DFT results

Calculations on V_W^{0} (site 3 of 3) in ordered W0.75Mo0.25Se1.75Te0.25 (No. 6) (24-atom host supercell, chemical potentials taken from the elemental phases) with optB88-vdW (remark: doubtful: it includes the strain energy of another functional's geometry) yield an energy of formation of 4.07 eV.

Calculations on a two-dimensional crystal of BSe (No. 164) (1 monolayer) with HSEsol yield an ionisation energy of 6.29 eV.

With PBEsol, we obtain for Mn3Fe2Co (No. 35) a cell volume per atom of 10.7 Å^3/atom.

Calculations on a (001) slab of Pt2Ni (No. 141) (5.7 Å slab) with r2SCAN+rVV10 yield a net spin moment of 0.60 Bohr magnetons per atom.

With HSEsol, we obtain for a (001) slab of Ir5Rh4 (No. 139) (7.6 Å slab) a WF of 5.64 eV.

With PBEsol+DMFT, we obtain for Ag_Ge in Mn3Ge (No. 194) (16.7% Ag substitution) a largest paramagnetic-state d-shell local moment at long times of 1.556 μ_B and a largest instantaneous d-electron local moment of 2.445 μ_B.

Calculations on Ga_Si in Ni6BSi2 (No. 157) (1/6 substitution) with r2SCAN yield a lattice parameter along the a axis of 6.098 Å, a lattice constant c of 2.822 Å, a mean distance between the dopant and its 9 nearest neighbours of 2.413 Å and a relative change in volume per atom of 0.952 %.

Calculations on Ag2SnS2Te (No. 36) with SevenNet-0 (machine-learned potential) yield a compression modulus of 45 GPa.

Calculations on MgCrF6 (No. 148) with r2SCAN yield a max. atomic spin moment ms of 1.728 μ_B.

With r2SCAN, we obtain for a neutral O interstitial in VTiTaC3 (P3m1) (24-atom cell) a maximum host-atom displacement Δr_max of 0.286 Å.

With EAM (force field), we obtain for fct CoPt a cell volume per atom of 12.9 Å^3/atom. In experiments on it, the volume is 13.34 Å³/atom (diffraction).

Calculations on a neutral Zr interstitial in HfZr2TaSe8 (C2/m) (24-atom cell, from the pure elements) with MACE-MPA-0 (machine-learned potential) (remark: doubtful: it includes the strain energy of another functional's geometry) yield an energy of formation of -1.75 eV.

Calculations on the (001) surface of Fe4Pd4Ni (I4/mmm) (5.4 Å film) with PET-OMat-S (machine-learned potential) yield a surface energy of 1.84 J/m².

Calculations on V_As^{0} (4-fold site) in LaCoAs2 (No. 139) (32-atom host supercell, chemical potentials taken from the elemental phases) with HSE06 (remark: doubtful: it includes the strain energy of another functional's geometry) yield an energy of formation of 0.50 eV.

With r2SCAN, we obtain for Ni substituting for Ag (site 2 of 2) in Ba2Ag2Se3 (P-1) (1 in 8) a lattice parameter along the a axis of 4.384 Å, a b-axis lattice constant of 8.455 Å, a lattice constant c of 11.36 Å, a mean distance between the dopant and its 6 nearest neighbours of 2.717 Å and a relative change in volume per atom of -1.294 %.

With SevenNet-0 (machine-learned potential), we obtain for Cr2Ti4TaNbN8 (C2/m) a G_VRH of 85.02 GPa, an isotropic Young's modulus in the Voigt–Reuss–Hill (VRH) scheme of 228.4 GPa, a highest phonon frequency at q = 0 for the cell used in the calculation of 566.4 cm^-1, a ΔE_mix vs. P2/m CrTi2NbN4 and P2/m CrTi2TaN4 of 0.030 meV atom⁻¹, a polycrystalline Poisson's ratio ν (Hill average) of 0.343 and a polycrystalline longitudinal elastic wave velocity vl of 7.016 km/s.